Simulation summary

1. magnesium metavanadate (space group C2/m, #12): RPA@r²SCAN ΔH<sub>f</sub> -2.51 eV per atom [experimental value: formation enthalpy = -2.5353 eV/atom (298 K)]
2. C<sub>28</sub>H<sub>22</sub>O<sub>2</sub>S<sub>4</sub> (space group P2<sub>1</sub>/c, #14), under 3 GPa: rVV10 mean atomic volume 9.2 A^3/atom [experimental value: C28H22O2S4 (P21/c) at ambient pressure: volume = 10.96 Å³/atom (173 K, diffraction)]
3. WMo<sub>5</sub>N<sub>3</sub> (tungsten molybdenum nitride) (space group P3m1, #156): OFR2 (remark: doubtful: it includes the strain energy of another functional's geometry) ΔH<sub>f</sub> -0.37 eV per atom
4. TaWMo2C4 (space group P3m1), at 4.5 GPa: PBEsol mean atomic volume 10.3 A^3/atom
5. PdInSn (space group P4mm), at 4 GPa: PBEsol mean atomic volume 19.7 A^3/atom
6. Ti2Si2O7 (space group C2/m): PBEsol ΔH<sub>f</sub> -2.77 eV per atom
7. SrCa3Po4 (space group Pm-3m), +1.5% biaxial strain in the (110) plane, other dimensions held: r²SCAN directionally averaged hole effective mass (harmonic mean) 0.295 m_0, 50th-percentile optical transition energy 4.731 eV, ΔE vs. the undeformed cell 3.725 meV per atom, average in-plane stress (tensile positive) 1.154 GPa
8. Co7Pd (space group P-6m2): PBEsol+DMFT largest persistent d-electron local moment in the paramagnet 0.946 Bohr magnetons, maximum equal-time d-shell moment 1.675 Bohr magnetons, mass enhancement factor 2.455
9. Ir3Co4Rh (space group P4mm), at 4.5 GPa: PBEsol+DMFT computed band gap 0.00 eV
10. CaGa<sub>4</sub>O<sub>7</sub> (calcium gallium oxide) (space group C2/c, #15): r²SCAN mean atomic volume 13.7 A^3/atom [experimental value: volume = 13.36 Å³/atom (diffraction)]
11. intermetallic V<sub>2</sub>Cr<sub>3</sub> (space group I4/mmm, #139), under biaxial strain of -3% in the (001) plane, other dimensions fixed: r²SCAN near-Fermi-level density of states (DOS, window half-width ≈ 0.2 eV) 0.594 states/eV per atom, ΔE vs. the undeformed cell 43.89 meV per atom, average in-plane stress (tensile positive) -20.85 GPa
12. intermetallic VNi<sub>7</sub> (space group P-6m2, #187): MACE-MPA-0 (machine-learned potential) mean atomic volume 11.1 A^3/atom
13. HRhS<sub>2</sub> (space group Pmn2<sub>1</sub>, #31), biaxial ε<sub>∥</sub> = -1.6%, (010) plane: LDA mean atomic volume 14.7 A^3/atom
14. Al<sub>2</sub>Te<sub>5</sub> (aluminum telluride) (space group Cmc2<sub>1</sub>, #36), at the lattice parameters of In<sub>2</sub>Te<sub>5</sub>: HSE06 computed minimum direct band gap 1.619 eV
15. Cs<sub>2</sub>TcF<sub>6</sub> (cesium technetium fluoride) (space group P-3m1, #164): r²SCAN ΔH<sub>f</sub> -2.66 eV per atom
16. TiMnTe<sub>8</sub> (titanium manganese telluride) (space group P422, #89): PBEsol+DMFT computed band gap 0.00 eV
17. La3NbO7 (space group Pnma), -2.4% biaxial strain in the (100) plane: evGW0@r²SCAN computed band gap 4.92 eV [experimental value: unstrained La3NbO7 (phase not stated): band gap = 3.9 eV (powder)]
18. Rb<sub>3</sub>VTe<sub>4</sub> (rubidium vanadium telluride) (space group I-43m, #217): PET-OMAD-S (machine-learned potential) mean atomic volume 40.4 A^3/atom
19. intermetallic Rh<sub>3</sub>Pt<sub>2</sub>Ni (space group P3m1, #156): LDA (remark: not the ground state; doubtful: it includes the strain energy of another functional's geometry) ΔH<sub>f</sub> 0.10 eV per atom
20. intermetallic Ba<sub>2</sub>FeCu<sub>3</sub>Ga<sub>10</sub> (space group Cm, #8), under 5 GPa: r²SCAN a-axis length 10.67 Å, b-axis length 6.974 Å, c-axis length 8.101 Å, theoretical density 7.244 g cm⁻³, average nearest-neighbor distance 2.485 Å, d<sub>min</sub>(Cu–first shell) 2.319 Å
21. Ti6RuPd (space group Pm-3): MS-PBEl near-Fermi-level density of states (DOS, window half-width ≈ 0.2 eV) 1.340 states/eV per atom
22. C4H9Cl2F3O3PTeSb (space group P21/c): SevenNet-l3i5+D3(BJ) (machine-learned potential) bulk modulus B<sub>0</sub> 11 GPa
23. PdPtZnTe<sub>6</sub> (palladium platinum zinc telluride) (space group P312, #149), at the lattice parameters of PdPtNiTe<sub>6</sub>: PBEsol average nearest-neighbor distance 2.679 Å, mean Zn-site bond distance (CN = 6) 2.725 Å
24. intermetallic WPd<sub>6</sub>Ga (space group P4/mmm, #123), biaxial ε<sub>∥</sub> = +1%, (100) plane: r²SCAN near-Fermi-level density of states (DOS, window half-width ≈ 0.2 eV) 0.651 states/eV per atom, ΔE vs. the undeformed cell 2.258 meV per atom, average in-plane stress (tensile positive) 2.413 GPa
25. EuPo (space group Fm-3m): PBEsol theoretical density 8.557 g cm⁻³, average nearest-neighbor distance 3.272 Å, a-axis length 6.544 Å, mean Eu-site bond distance (CN = 6) 3.272 Å [experimental value: a = 6.72 Å]
26. Ba<sub>2</sub>RuPbS<sub>6</sub> (barium ruthenium lead sulfide) (space group P4/mmm, #123), under 3 GPa: r²SCAN near-Fermi-level density of states (DOS, window half-width ≈ 0.2 eV) 0.361 states/eV per atom, largest atomic spin magnetic moment 1.976 Bohr magnetons
27. yttrium hypocarbide electride, biaxial ε<sub>∥</sub> = -1.5%, (10-10) plane: BEEF-vdW near-Fermi-level density of states (DOS, window half-width ≈ 0.2 eV) 0.901 states/eV per atom, average v<sub>F</sub> 2.118 10⁵ m/s, ΔE vs. the undeformed cell 4.378 meV per atom, average in-plane stress (tensile positive) -2.090 GPa
28. I<sub>4</sub>KSb (space group C2/m, #12), biaxial ε<sub>∥</sub> = -0.75%, (100) plane: LDA computed band gap 1.49 eV
29. BaCdTiSe<sub>4</sub> (barium cadmium titanium selenide) (space group P2<sub>1</sub>/m, #11): GLLB-SC computed band gap 2.45 eV
30. Cs2SiH6 (space group Fm-3m): PBEsol bulk modulus B<sub>0</sub> 20 GPa
31. Ti2Co3NiAl10 (space group Amm2), -0.8% uniaxial strain along [010]: r²SCAN a-axis length 5.495 Å, b-axis length 5.450 Å, c-axis length 14.39 Å, theoretical density 4.631 g cm⁻³, average nearest-neighbor distance 2.468 Å, d<sub>min</sub>(Al–first shell) 2.381 Å
32. intermetallic PdCuAuIn (space group Pmmm, #47), under 1.5 GPa: SCAN+rVV10 near-Fermi-level density of states (DOS, window half-width ≈ 0.2 eV) 0.363 states/eV per atom, average v<sub>F</sub> 7.763 10⁵ m/s